Al4P3As (I-42m) | GFN1-xTB (tight binding) | bulk modulus B_0 69 GPa
V4MoCAs4 (P3m1) | PET-OMat-S (machine-learned potential) | bulk modulus B_0 167 GPa
rutile SnO2 (P42/mnm) | GGA-PBEsol | bulk modulus B_0 191 GPa [measured: bulk modulus 218 GPa (cassiterite, isothermal)]
In3GaSe4 (P3m1) | PBE+D3(BJ) | bulk modulus B_0 28 GPa
In2Ga2AlN5 (C222) | GFN1-xTB (tight binding) | bulk modulus B_0 90 GPa
Ti3Mo3Al2C4 (P-3m1) | SevenNet-l3i5 (machine-learned potential) | bulk modulus B_0 182 GPa
zincblende GaN (F-43m) | GGA-PBEsol | bulk modulus B_0 200 GPa [measured: GaN (wurtzite, P63mc): bulk modulus 187 GPa (bulk material, high-pressure X-ray diffraction)]
SrBiO2Br (Cmcm) | PET-OMat-S+D3(BJ) (machine-learned potential) | bulk modulus B_0 45 GPa
Ta2NbCrV2C4 (Pm) | MACE-MPA-0 (machine-learned potential) | bulk modulus B_0 271 GPa
CdHgS2 (Pmn21) | GGA-PBE | bulk modulus B_0 52 GPa
CoPt2Fe (R-3m) | PET-OMat-S (machine-learned potential) | bulk modulus B_0 181 GPa
SnCdSe2 (R3m) | GGA-PBEsol | bulk modulus B_0 41 GPa
LaLuCu2O4 (C2/m) | SevenNet-0 (machine-learned potential) | bulk modulus B_0 103 GPa
bcc Fe (Im-3m) | revPBE | bulk modulus B_0 177 GPa [measured: bulk modulus 166.4 GPa (body-centered cubic, ultrasonic)]
NiNbMo2 (Fm-3m), using the TiNbMo2 cell parameters | MACE-MPA-0 (machine-learned potential) | bulk modulus B_0 102 GPa
BiTiO3 (R3m) | GGA-PBEsol | bulk modulus B_0 175 GPa
Cd5Mg5S2Se8 (Cm) | PET-MAD-S 1.6 (machine-learned potential) | bulk modulus B_0 50 GPa
AlB4N5 (R3m) | PET-MAD-S 1.6 (machine-learned potential) | bulk modulus B_0 311 GPa
Ca4GeBr4 (P-43m) | PET-OMat-S (machine-learned potential) | bulk modulus B_0 26 GPa
HgCd2S2Se (P3m1) | PET-OMat-S (machine-learned potential) | bulk modulus B_0 49 GPa
NiAs2 (Pa-3), using the PtAs2 cell parameters | GGA-PBE | bulk modulus B_0 56 GPa
CdZnGe2O6 (R3) | MACE-MPA-0 (machine-learned potential) | bulk modulus B_0 97 GPa
ZnTe (F-43m) | PET-OMat-S (machine-learned potential) | bulk modulus B_0 41 GPa [measured: bulk modulus 50 GPa]
HgMg3S2Se2 (P3m1) | GGA-PBEsol | bulk modulus B_0 53 GPa